First-principles data

compound  space group  case  theory  remark  highest-frequency Γ mode without LO–TO splitting [cm-1]  measured
rhombohedral ZrCu₂Cl₆  R3, No. 146  -  HSE06+D3(BJ)  without LO-TO splitting  335  -
cubic PdCaF₆  Fm3̄m, No. 225  +2% equibiaxial strain in (111)  DFT-r2SCAN  without LO-TO splitting  627  -
Cs3TlF4  R3m  +2% biaxial strain in the (0001) plane  DFT-PBEsol  without LO-TO splitting  208  -
tetragonal barium zirconate  I4/mcm, No. 140  +1.5% shear deformation between [110] and [001]  DFT-PBEsol  without LO-TO splitting  788  unstrained BaZrO3 (cubic perovskite, Pm-3m): highest zone-centre phonon 516 cm⁻¹ (single crystal, infrared reflectivity with Kramers-Kronig analysis)
trigonal WVAl  P3m1, No. 156  -  DFT-PBEsol  without LO-TO splitting  320  -
orthorhombic Nb₅TaAs₂P₄  Imm2, No. 44  -1% equibiaxial strain in (001)  DFT-r2SCAN  without LO-TO splitting  392  -
tetragonal Li₂KRbSe₂  P4mm, No. 99  -3% equibiaxial strain in (110)  r2SCAN+D3(BJ)  without LO-TO splitting  385  -
rhombohedral ZrSc₂CaO₆  R3, No. 146  at a pressure of 2.5 GPa  r2SCAN+D3(BJ)  without LO-TO splitting  681  -
tetragonal BiAg₃Te₄  I4/mmm, No. 139  -  DFT-HSE06  without LO-TO splitting  110  -
triclinic Hf₃Sr₃Sb₂P₄  P1̄, No. 2  -  DFT-r2SCAN  without LO-TO splitting  319  -
Cd3BeS3Te  P3m1  -  PET-OMAD-S (machine-learned potential)  without LO-TO splitting  587  -
CaLaNi2Si4  Amm2  -  DFT-HSE06  without LO-TO splitting  393  -
trigonal TaNbSi₂C₄  P3m1, No. 156  -  PET-OMAD-S (machine-learned potential)  without LO-TO splitting  724  -
wurtzite cadmium selenide  P6₃mc, No. 186  +2.25% shear deformation between [11̄00] and [0001]  DFT-r2SCAN  without LO-TO splitting  184  -
orthorhombic NbWC₂  Pmm2, No. 25  -  DFT-HSE06  without LO-TO splitting  652  -
hexagonal VLiTe₂  P6₃/mmc, No. 194  in the unit cell of LiNbTe₂  DFT-r2SCAN  without LO-TO splitting  302  -